DFT results

Q: What does DFT (PBEsol) give for Al4CaMg4N8Sr [No. 1] (biaxial ε_∥ = +2.25%, (001) plane)?
A: The average volume per atom is 12.5 Å³/atom.

Q: What does HSE06+D3 give for Sb2Se2Te [No. 166] (uniaxial [11-20] strain of +2%)?
A: The average volume per atom is 28.9 Å³/atom.
Measurements on unstrained Sb2Se2Te (R3m) find a volume of 28.79 Å³/atom (diffraction).

Task: estimate the optPBE-vdW result for Ge2Y [No. 12].
Answer: average volume per atom 22.5 Å³/atom

Task: estimate the r2SCAN meta-GGA result for O4UY [No. 123] (biaxial ε_∥ = +2.4%, (001) plane).
Answer: average volume per atom 13.1 Å³/atom